{"compound": "FrAu3S2 (francium gold sulfide)", "space_group": "P-3m1", "method": "DFT-PBEsol", "calculated VBM–CBM gap [eV]": 1.76}
{"compound": "GaAl3SbAs3", "space_group": "R3m", "system": "-1.2% uniaxial strain along [1-100]", "method": "M08-HX", "calculated VBM–CBM gap [eV]": 2.89}
{"compound": "Mg4ZnSSeTe3", "space_group": "Cm", "method": "DFT-PBEsol", "calculated VBM–CBM gap [eV]": 1.41}
{"compound": "InAl3P2Sb2", "space_group": "Cm", "method": "evGW@r2SCAN", "calculated VBM–CBM gap [eV]": 1.68}
{"compound": "Hf2Se3Te", "space_group": "P3m1", "system": "-2.25% uniaxial strain along [1-100], other dimensions held", "method": "SOGGA", "calculated VBM–CBM gap [eV]": 0.00}
{"compound": "Sn3Pb6Si", "space_group": "R3m", "method": "DFT-HSE06", "calculated VBM–CBM gap [eV]": 0.00}
{"compound": "H", "space_group": "Pa-3", "system": "at 2 GPa", "method": "HSE06+D3", "remark": "doubtful: two programs disagree under rVV10", "calculated VBM–CBM gap [eV]": 10.18, "experiment": "H2 (solid, P63/mmc): optical gap = 10.9 eV (electronic excitation threshold at zero pressure)"}
{"compound": "RbO3Cl", "space_group": "P21/m", "system": "on the lattice of KO3Cl", "method": "HLE16", "calculated VBM–CBM gap [eV]": 6.39}
{"compound": "intermetallic Pt2CuAl", "space_group": "Cmmm", "method": "DFT-HSE06", "calculated VBM–CBM gap [eV]": 0.00}
{"compound": "intermetallic Mg6CuAg", "space_group": "I4/mmm", "method": "HISS+SOC", "calculated VBM–CBM gap [eV]": 0.00}
{"compound": "Pb5S2Se2Te", "space_group": "R3m", "method": "DFT-PBEsol", "calculated VBM–CBM gap [eV]": 0.27}
{"compound": "zincblende MgTe", "system": "+1% uniaxial strain along [001]", "method": "TASK", "calculated VBM–CBM gap [eV]": 4.34, "experiment": "unstrained MgTe (F-43m): band gap = 3.5 eV (quoted in the Experimental column of Table 1)"}
{"compound": "AgAlSe2 (silver aluminum selenide)", "space_group": "P-4m2", "system": "+0.75% biaxial strain in the (001) plane", "method": "DFT-PBEsol", "calculated VBM–CBM gap [eV]": 0.63, "experiment": "unstrained AgAlSe2 (I-42d): band gap = 2.7 eV (powder, diffuse reflectance)"}
{"compound": "A15 Nb3Pt", "space_group": "Pm-3n", "method": "MS2", "calculated VBM–CBM gap [eV]": 0.00, "experiment": "band gap = 0 eV (A15, a metal, no gap)"}
{"compound": "PtNiGeSi", "space_group": "Pmc21", "method": "AM05", "calculated VBM–CBM gap [eV]": 0.00}
{"compound": "CaCoOS", "space_group": "Cmc21", "method": "TASK", "calculated VBM–CBM gap [eV]": 0.98}
{"compound": "Al2CO", "space_group": "P-4m2", "system": "+3% biaxial strain in the (001) plane", "method": "DFT-HSE06", "calculated VBM–CBM gap [eV]": 2.44}
{"compound": "Li2BaSrSb2 (lithium barium strontium antimonide)", "space_group": "P-3m1", "method": "PBE0", "calculated VBM–CBM gap [eV]": 1.84}
{"compound": "In2ZnSnN4 (indium zinc tin nitride)", "space_group": "Pm", "method": "DFT-HSE06", "calculated VBM–CBM gap [eV]": 0.61}
{"compound": "Ta3Sb2 (tantalum antimonide)", "space_group": "R-3m", "system": "on the lattice of Sc3Sb2", "method": "DFT (LDA)", "calculated VBM–CBM gap [eV]": 0.00}
{"compound": "BaPtSn3", "space_group": "I4mm", "method": "DFT-PBEsol", "calculated VBM–CBM gap [eV]": 0.00}
{"compound": "zincblende CdTe", "method": "LC-ωPBE", "calculated VBM–CBM gap [eV]": 6.03, "experiment": "band gap = 1.45 eV (cubic)"}
{"compound": "Ga5AlP2As4", "space_group": "R3", "system": "+3.6% uniaxial strain along [1-100], other dimensions held", "method": "DD-r2SCANH", "calculated VBM–CBM gap [eV]": 1.39}
{"compound": "intermetallic TaMo2Mn", "space_group": "Immm", "method": "DFT-HSE06", "calculated VBM–CBM gap [eV]": 0.00}
{"compound": "WP2 (tungsten phosphide)", "space_group": "Cmc21", "method": "HISS", "calculated VBM–CBM gap [eV]": 0.00, "experiment": "band gap = 0 eV (a metal, no gap)"}
{"compound": "Sc2InAlN4 (scandium indium aluminum nitride)", "space_group": "P2/m", "method": "evGW0@PBEsol", "calculated VBM–CBM gap [eV]": 2.80}
{"compound": "Hf3InN (hafnium indium nitride)", "space_group": "Pm-3m", "system": "on the lattice of Ti3InN", "method": "DFT (LDA)", "calculated VBM–CBM gap [eV]": 0.00}
{"compound": "ScCd3AlO6", "space_group": "R3m", "system": "at 16 GPa", "method": "r2SCANh", "calculated VBM–CBM gap [eV]": 1.75}
{"compound": "BaPdSi3 (barium palladium silicide)", "space_group": "Fmm2", "method": "DFT-PBEsol", "calculated VBM–CBM gap [eV]": 0.00}
{"compound": "intermetallic Ti4MoAl3", "space_group": "P4/mmm", "method": "DFT-r2SCAN", "calculated VBM–CBM gap [eV]": 0.00}
{"compound": "CaOsPtSi2 (calcium osmium platinum silicide)", "space_group": "I-4m2", "method": "DFT-HSE06", "calculated VBM–CBM gap [eV]": 0.00}
{"compound": "LiClF", "space_group": "I4/mmm", "method": "PBEsol+D3(BJ)", "calculated VBM–CBM gap [eV]": 0.85}